With DFT-r2SCAN, we obtain for pyrite-type MgSe$_2$ a density of 4.480 g/cm3, a mean nearest-neighbour distance of 2.493 Å, a unit-cell parameter a of 6.465 Å and an average Se nearest-neighbor distance of 2.378 Å. With DFT (LDA), we obtain for AgAsCO (space group No. 11) an incompressibility of 15 GPa. With r2SCAN+D4, we obtain for fluorite-type LaH2 (space group Fm-3m) (+1% biaxial strain in the (110) plane) an average DOS within approximately ±0.2 eV of the Fermi level of 0.305 states/eV per atom, an average v$_F$ of 5.329 10⁵ m/s, a polarization-averaged intraband plasma energy of 3.975 eV, a directionally averaged resistivity–mean free path product of 17.32 10⁻¹⁶ Ω m², an E$_{strain}$ of 1.319 meV atom⁻¹ and an average in-plane stress (tensile positive) of 1.387 GPa. In experiments on LaH2 (Fm-3m), the plasma energy is 3.88 eV (film, ellipsometry). With vdW-DF-C09, we obtain for InGaPAs (space group No. 25) (uniaxial [001] strain of -3.6%, laterally clamped) an E$_{strain}$ of 9.830 meV atom⁻¹ and an axial stress under uniaxial loading (tensile positive) of -3.665 GPa. Calculations on RePd$_2$ (space group No. 63) with DFT (LDA) yield a calculated energy band gap of 0.00 eV. With mBEEF, we obtain for PtAg (space group No. 59) a formation energy per atom of 0.00 eV per atom. With DFT-r2SCAN, we obtain for Ti2AlN (space group P63/mmc) (+1.12% shear strain between [0001] and [11-20]) a room-temperature resistivity of 18.5 μΩ cm. In experiments on unstrained Ti2AlN (MAX phase, P63/mmc), the resistivity is 25 μΩ cm (300 K, residual resistivity ratio 8.5). Calculations on HfNi$_2$Si$_2$ (space group No. 69) with DFT-PBEsol yield a transverse sound velocity v$_t$ of the polycrystalline aggregate of 3.123 km s⁻¹ and a θ$_D$ from the mean sound velocity of 439.3 K. Calculations on Y$_6$AlCr$_2$N$_3$ (space group No. 12) with DFT (LDA) (remark: not the ground state) yield an average DOS within approximately ±0.4 eV of the Fermi level of 0.737 states/eV per atom, an electron spin polarization in an energy window around E$_F$ of -0.05 % and a maximum spin magnetic moment on a single atom of 3.690 Bohr magnetons. Calculations on TiCrRu₅Ir (space group Amm2, orthorhombic) (external pressure of 4 GPa) with PBEsol+DMFT yield a maximum PM-phase persistent d-shell moment of 0.263 Bohr magnetons, a largest instantaneous d-shell magnetic moment of 2.071 Bohr magnetons and a quasiparticle mass renormalisation of 1.210. With DFT-r2SCAN, we obtain for MgGaNO (space group No. 29) a V/N of 11.7 Å³/atom. With DFT-r2SCAN, we obtain for Cu$_2$Sn$_3$ (space group No. 164) a density of 7.612 g/cm3, a mean nearest-neighbour distance of 2.685 Å, a unit-cell parameter a of 4.314 Å, a unit-cell parameter c of 6.539 Å and an avg. 1NN shell distance (Sn site) of 3.051 Å. With r2SCAN+SOC, we obtain for TiTaNbIr (space group No. 216) ((001) biaxial strain, ε = -0.5%) an average DOS within approximately ±0.2 eV of the Fermi level of 0.722 states/eV per atom, an average v$_F$ of 3.644 10⁵ m/s, an E$_{strain}$ of 0.926 meV atom⁻¹ and an average in-plane stress (tensile positive) of -1.887 GPa. Calculations on In$_4$SSe (space group No. 12) ((001) biaxial strain, ε = +2%) with r2SCAN+SOC yield an average DOS within approximately ±0.2 eV of the Fermi level of 0.274 states/eV per atom, an E$_{strain}$ of 2.222 meV atom⁻¹ and an average in-plane stress (tensile positive) of 0.628 GPa. Calculations on Sn$_4$PbGeS$_2$Te$_4$ (space group No. 8) with DFT-PBEsol (remark: without LO-TO splitting) yield a highest Γ-point phonon frequency of 215 1/cm. Calculations on Y4AsP2Se (space group P2/m) with DFT-PBEsol yield an average DOS within approximately ±0.2 eV of the Fermi level of 0.209 states/eV per atom, a G$_H$ of 59.97 GPa, a Hill Young's modulus E$_H$ of 147.0 GPa, a ν$_H$ of 0.225, an aggregate compressional wave velocity V$_P$ of 5.686 km s⁻¹ and a transverse sound velocity v$_t$ of the polycrystalline aggregate of 3.387 km s⁻¹.